Q: What does r²SCAN give for As2MgSi (space group P3m1, trigonal) (remark: without LO-TO splitting)?
A: The highest-frequency Γ mode without LO–TO splitting is 455 1/cm.

Q: What does vdW-DF-cx give for the indium nitride InN (uniaxially strained by +1.5% along [0001]) (remark: without LO-TO splitting)?
A: The highest-frequency Γ mode without LO–TO splitting is 535 1/cm.
Experiment gives InN (F-43m) a highest zone-centre phonon of 457 cm⁻¹ (film, Raman scattering).

Task: estimate the rVV10 result for Ge4SSe3 (space group Pm, monoclinic) (remark: without LO-TO splitting).
Answer: highest-frequency Γ mode without LO–TO splitting 270 1/cm

Q: What does MACE-MPA-0 (machine-learned potential) give for a 2D sheet of niobium selenide NbSe2 (remark: without LO-TO splitting)?
A: The highest-frequency Γ mode without LO–TO splitting is 288 1/cm.

Q: What does GGA-PBEsol give for a 2D sheet of lead selenide PbSe (same cell size and shape as SnSe) (remark: without LO-TO splitting)?
A: The highest-frequency Γ mode without LO–TO splitting is 162 1/cm.

Q: What does GGA-PBEsol give for the barium tantalum titanium oxide Ba2TaTiO6 (space group Fm-3m, cubic) (remark: without LO-TO splitting)?
A: The highest-frequency Γ mode without LO–TO splitting is 735 1/cm.

Q: What does revPBE give for the bismuth gallium oxide BiGaO3 (space group R-3, rhombohedral) (remark: doubtful: it relaxed to a cell whose proportions differ from the given one's by over 8%; without LO-TO splitting)?
A: The highest-frequency Γ mode without LO–TO splitting is 608 1/cm.

Task: estimate the PET-OMAD-S (machine-learned potential) result for Ge8S3Se5 (space group P2/m) (remark: without LO-TO splitting).
Answer: highest-frequency Γ mode without LO–TO splitting 220 1/cm